DFT results

VSe$_2$I$_2$ (C2/m, monoclinic) by r²SCAN+rVV10 => modulus of elasticity in shear 12 GPa, modulus of elasticity 31 GPa
CuAlSnSe$_4$ (I-4, tetragonal) by r²SCAN+rVV10 => modulus of elasticity in shear 24 GPa, modulus of elasticity 60 GPa
Ba$_{12}$MgAu$_7$ (R-3, rhombohedral) by r²SCAN => V/N 43.4 Å³ per atom
Hg$_2$GeSiAs$_4$ (I-4, tetragonal) by r²SCAN+rVV10, with faces that a learned potential relaxed and DFT didn't => 5 nm particle formation energy from slabs optimized with a machine learning potential rather than DFT 0.124 eV atom⁻¹
AgAsO3 (C2/c) by r²SCAN => V/N 14.3 Å³ per atom; vs measured: AgAsO3 (Pca21): volume = 13.57 Å³/atom (diffraction)
Ti$_3$CuO (Cmcm, orthorhombic), (0 0 1) facet by r²SCAN => surface energy per unit area 2.20 J/m2
BaMg$_{11}$ (I4$_1$/amd, tetragonal), (1 0 0) facet by r²SCAN => surface energy per unit area 0.73 J/m2
Mg$_3$Pt (P6$_3$cm, hexagonal), (11-20) facet by r²SCAN => work function φ 3.38 eV
Sc2TlP (P63/mmc) by r²SCAN+rVV10 => E$_{form}$ -1.04 eV atom⁻¹
AgScS$_2$ (R3m, rhombohedral) by HSE06+D3 => total magnetic moment per atom 0.00 Bohr magnetons per atom
Fe$_2$Co$_2$Al (I4/mmm, tetragonal) by r²SCAN => maximum on-site magnetic moment 2.92 Bohr magnetons, volume magnetization μ$_{0M}$ 1.64 T, abs(P(E$_F$)) 5 %, ferromagnetic stabilization energy relative to the lowest competing magnetic order 6 meV per magnetic atom
CdS (P6222) by r²SCAN => ρ$_{calc}$ 5.33 g cm⁻³, ΔE vs. competing phases 93 meV atom⁻¹, E$_{coh}$ 2.73 eV atom⁻¹; vs measured: CdS (P63mc): cohesive energy = 128 kcal/mol; CdS (hexagonal, P63mc): density = 4.82 g/cm³ (298 K)
YPdPb (P-62m, hexagonal), hydrogen interstitial (H$_{\mathrm{i}}$) by r²SCAN => binding energy of a single interstitial H atom 0.61 eV, effective volume of one added hydrogen atom 1.7 Å^3, H-induced change in net cell magnetic moment (one atom added) 0.00 Bohr magnetons
TiNb7 (I4/mmm) by r²SCAN => ρ$_{calc}$ 8.09 g cm⁻³, ΔE vs. competing phases 21 meV atom⁻¹, E$_{coh}$ 6.19 eV atom⁻¹, DOS at E$_F$ 1.59 per eV per atom
TmCoGe (Pnma, orthorhombic) by GGA-PBEsol => B$_0$ 129 GPa
GdFeO3-type NaPaO$_3$, (0 0 1) facet by r²SCAN+rVV10 => surface energy per unit area 1.24 J/m2